DFT results

Q: What does HSE06 hybrid DFT give for MnHfO3 (R-3, No. 148)?
A: The calculated lowest direct bandgap is 4.96 eV.

In experiments on BaSi2 (Pnma), the smallest direct gap is 1.39 eV (film, 500 nm, 295 K, direct absorption edge from photocurrent spectrum).
Task: estimate the HSE06 hybrid DFT result for orthorhombic barium silicide (Pnma, No. 62).
Answer: calculated lowest direct bandgap 1.34 eV

Task: estimate the r2SCAN meta-GGA result for Ba2NiRuTe6 (P-1, No. 2).
Answer: calculated lowest direct bandgap 0.60 eV

Q: What does r2SCAN meta-GGA give for Cr2HfGeSe6 (Fdd2)?
A: The calculated lowest direct bandgap is 0.47 eV.